{"compound": "Gd₃AlO₆", "space_group": "Cmc2₁, orthorhombic", "method": "PBEsol ΔSCF, scaled to measurement", "energy of Ce³⁺'s lowest 4f-5d absorption [eV]": 3.08, "energy of Ce³⁺'s 5d-4f emission [eV]": 2.57}
{"compound": "Y14H3O14F11", "space_group": "R3", "system": "site: Y1", "method": "r²SCAN+U ΔSCF, scaled to measurement", "energy of Ce³⁺'s lowest 4f-5d absorption [eV]": 2.85}
{"compound": "tricalcium silicate", "space_group": "P4/ncc, tetragonal", "method": "r²SCAN+U ΔSCF, scaled to measurement", "energy of Ce³⁺'s lowest 4f-5d absorption [eV]": 3.09, "energy of Ce³⁺'s 5d-4f emission [eV]": 2.70}
{"compound": "Ca₃Gd₉Al₁₃Si₇O₄₄N₄", "space_group": "C2, monoclinic", "method": "PBEsol ΔSCF, scaled to measurement", "energy of Ce³⁺'s lowest 4f-5d absorption [eV]": 2.02, "energy of Ce³⁺'s 5d-4f emission [eV]": 1.67}
{"compound": "KGd(CO₃)₂", "space_group": "C2/c, monoclinic", "method": "r²SCAN+U ΔSCF, scaled to measurement", "energy of Ce³⁺'s lowest 4f-5d absorption [eV]": 3.50, "energy of Ce³⁺'s 5d-4f emission [eV]": 3.18}
{"compound": "BaGd4Si3O13", "space_group": "P63", "method": "r²SCAN+U ΔSCF, scaled to measurement", "energy of Ce³⁺'s lowest 4f-5d absorption [eV]": 3.82}
{"compound": "calcium scandium silicate", "space_group": "Ia3̄d, cubic", "method": "r²SCAN+U ΔSCF, scaled to measurement", "energy of Ce³⁺'s lowest 4f-5d absorption [eV]": 2.68, "energy of Ce³⁺'s 5d-4f emission [eV]": 2.37}
{"compound": "Ba₂Ca₃Si₂N₆", "space_group": "P1̄, triclinic", "system": "site: Ca3", "method": "r²SCAN+U ΔSCF, scaled to measurement", "energy of Ce³⁺'s lowest 4f-5d absorption [eV]": 1.65}